Q: What does rev-vdW-DF2 give for hafnium(IV) oxide (#137)?
A: The calculated energy gap is 4.7 eV.
Experimentally, HfO2 (monoclinic, P21/c) has a band gap of 5.7 eV.

Q: What does HSE06+D3(BJ) give for AuGaSTe (R3m) (on the lattice of InGaSTe)?
A: The calculated energy gap is 0.0 eV.

Q: What does HSE06 hybrid DFT give for LaScOS2 (P4/nmm) (on the lattice of LaScOSe2)?
A: The calculated energy gap is 1.5 eV.

Task: estimate the B3LYP result for Cu2SiSe3 (Cc).
Answer: calculated energy gap 1.7 eV

Q: What does BLYP give for BaSrZn6In (#156)?
A: The calculated energy gap is 0.0 eV.

Q: What does PBE0 give for Pb3CdSe4 (#166)?
A: The calculated energy gap is 1.4 eV.

Q: What does HSE06+D3(BJ) give for C10H12O8 (#2) (at 3 GPa)?
A: The calculated energy gap is 4.5 eV.

Q: What does DFT-LDA give for RbZn4As3 (#123)?
A: The calculated energy gap is 0.0 eV.
Measurements on it find a band gap of 0.58 eV (polycrystal, Arrhenius fit of intrinsic resistivity above 595 K).

Task: estimate the WC result for CdSe (Fm-3m) (-1.5% uniaxial strain along [001]).
Answer: calculated energy gap 0.0 eV
When unstrained CdSe (hexagonal, P63mc) is measured, the band gap is 1.7 eV.

Q: What does N12 give for sodium hydroselenide (#129)?
A: The calculated energy gap is 2.2 eV.

Q: What does HSE06 hybrid DFT give for CdGeMg2O4 (#25) (on the lattice of CdSnMg2O4)?
A: The calculated energy gap is 1.1 eV.

Task: estimate the GGA-PBEsol result for dicobalt boride (#70) (no spin).
Answer: calculated energy gap 0.0 eV
Measurements on Co2B (I4/mcm) find a band gap of 0 eV (a metal, no gap).